compound, space group, case, measured, functional, result
Nb₂TiCN₂, "P6̄m2, no. 187", -, -, GGA-PBE, density of states within about 0.2 eV of the Fermi level 0.705 states/eV per atom
cubic CsGeBr3, Pm-3m, on the lattice of CsCdBr3, -, SCAN, theoretical smallest direct gap 0.663 eV
zinc-blende GaSb, F-43m, at 2 GPa, "GaSb (F-43m) at ambient pressure: longitudinal speed of sound 4.26 km/s (298 K), transverse speed of sound 2.52 km/s; GaSb (ZnS type, F-43m) at ambient pressure: Debye temperature 270 K; GaSb (zincblende, F-43m) at ambient pressure: Poisson's ratio 0.31", GGA-PBEsol, Poisson's ratio (Hill average) 0.274; longitudinal speed of sound in a polycrystal 4.263 km/s; transverse speed of sound in a polycrystal 2.380 km/s; elastic Debye temperature 261.2 K
half-Heusler AlLiSi, -, -, volume 17.38 Å³/atom (diffraction), LAK, volume 17 Å³ per atom
δ-HfN, -, +1% biaxial strain in the (001) plane, -, SevenNet-0 (machine-learned potential), "energy relative to the unstrained cell 3.653 meV/atom; mean in-plane stress, positive in tension 4.896 GPa"
δ-WN, -, -, WN (phase not stated): Young's modulus 390 GPa (single crystal), GGA-PBE, density of states within about 0.2 eV of the Fermi level 0.522 states/eV per atom; mean Fermi velocity 6.948 10⁵ m/s; shear modulus (Hill average) 161.9 GPa; Young's modulus (Hill average) 424.8 GPa; elastic constant C11 637.7 GPa; elastic constant C12 194.8 GPa
HP3-SiS₂, -, -3% biaxial strain in the (001) plane, -, PBEsol on HSE06 bands+SOC, "electron mobility at 300 K (mean over directions) 151.7 cm²/(V s); electron mobility at 300 K (in the strained plane, on average) 146.3 cm²/(V s); electron mobility at 300 K (normal to the strained plane) 162.5 cm²/(V s); hole mobility at 300 K (mean over directions) 23.29 cm²/(V s); hole mobility at 300 K (in the strained plane, on average) 24.19 cm²/(V s); hole mobility at 300 K (normal to the strained plane) 21.50 cm²/(V s)"
TiSi3C4, P3m1, -, -, HSEsol, theoretical smallest direct gap 2.162 eV